Computed values

[PBEsol] Si2GeN4 in P21/m, +2% uniaxial strain along [010]: longest distance from Ge to its first shell of neighbours = 1.853 Å, mean transverse strain = -0.397 %
[PET-OMAD-S (machine-learned potential)] aluminium diboride (AlB2) in No. 191: elastic constant C44 = 26.81 GPa, Poisson's ratio (Hill average) = 0.262
[PBEsol] ordered Ta0.5Nb0.5C in No. 123: density = 11.28 g/cm³, mean distance to the nearest neighbour = 2.219 Å, lattice constant a = 3.143 Å, lattice constant c = 4.438 Å, mean distance from the Nb site to its 6 nearest neighbours = 2.221 Å
[PBE] L10 NiFe in P4/mmm: density of states within about 0.2 eV of the Fermi level = 0.589 states/eV per atom, mean Fermi velocity = 5.015 10⁵ m/s, spin polarisation near the Fermi level = -43.91 %, largest spin moment on one atom = 2.691 μB; vs measured: Fe0.5Ni0.5 (alloy, Fm-3m): ordered moment 2.6 μB (for Fe, neutron diffraction and magnetometry)
[r2SCAN] IrCo3 in R-3m: magnetic moment = 1.60 μB per atom
[PET-OMAD-S+D3(BJ) (machine-learned potential)] hafnium orthosilicate (HfSiO4) in No. 109, at 15 GPa: volume = 9.4 Å³ per atom; vs measured: HfSiO4 (I41/amd) at ambient pressure: volume 10.73 Å³/atom (diffraction)
[PW91] InCa in No. 221, -2% uniaxial strain along [111]: volume = 28.8 Å³ per atom
[PBEsol] TlFe3Te3 in No. 176, -1% uniaxial strain along [0001]: volume = 21.6 Å³ per atom; vs measured: unstrained TlFe3Te3 (P63/m): volume 22.84 Å³/atom (diffraction)
[PBE+U] Mn4Bi2O11 in No. 12: lattice constant a = 14.15 Å, lattice constant b = 3.756 Å, lattice constant c = 10.02 Å, β of the conventional cell = 132.7 °
[r2SCAN] PdMn5 in No. 164 (remark: doubtful: it includes the strain energy of another functional's geometry): formation energy = 0.50 eV per atom
[PBEsol] Zn3S2Se in I-4m2, -1.5% biaxial strain in the (001) plane: volume = 19.9 Å³ per atom
[PET-OMAD-S (machine-learned potential)] Y4Pd4SiBi in No. 83: shear modulus (Hill average) = 29.29 GPa, Young's modulus (Hill average) = 79.39 GPa, elastic constant C11 = 126.4 GPa, elastic constant C12 = 69.93 GPa, elastic constant C13 = 79.66 GPa, elastic constant C33 = 111.7 GPa
[LDA] InAlNSb in R3m: lowest optical phonon at the zone centre (negative if imaginary) = 67.08 cm⁻¹
[MACE-MPA-0 (machine-learned potential)] titanium monosilicide (TiSi) in No. 65, +1% biaxial strain in the (010) plane: lowest optical phonon at the zone centre (negative if imaginary) = 159.8 cm⁻¹
[MACE-MPA-0 (machine-learned potential)] Ag3Pd3Sb2 in I-4m2: bulk modulus = 99 GPa
[PBEsol] In3AlP2Sb2 in R3m, +1% uniaxial strain along [11-20], other dimensions held: mean distance to the nearest neighbour = 2.614 Å, shortest distance from Sb to its first shell of neighbours = 2.674 Å, longest distance from Sb to its first shell of neighbours = 2.792 Å